DFT results

[PBEsol] CeAgGe in P63mc: a = 4.497 angstrom, unit-cell parameter c = 7.387 angstrom, crystal density = 8.231 g/cm^3, average nearest-neighbor distance = 2.773 angstrom, shortest interatomic distance = 2.615 angstrom; vs experiment: a = 4.544, c = 7.711 Å (diffraction)
[r2SCAN] Ti2VGe6 in C222: a = 4.860 angstrom, b-axis length = 8.448 angstrom, unit-cell parameter c = 6.707 angstrom
[r2SCAN] V3Ni in Pm-3n, Sb substituting for Ni, 25% Sb: a = 4.715 angstrom, average distance from the dopant site to its 12 nearest neighbors = 2.724 angstrom, per-atom volume change ΔV/V0 = 5.223 %
[r2SCAN] VMo8 in I4/mmm: a = 9.393 angstrom, unit-cell parameter c = 3.134 angstrom, crystal density = 9.833 g/cm^3, average nearest-neighbor distance = 2.701 angstrom, shortest interatomic distance = 2.698 angstrom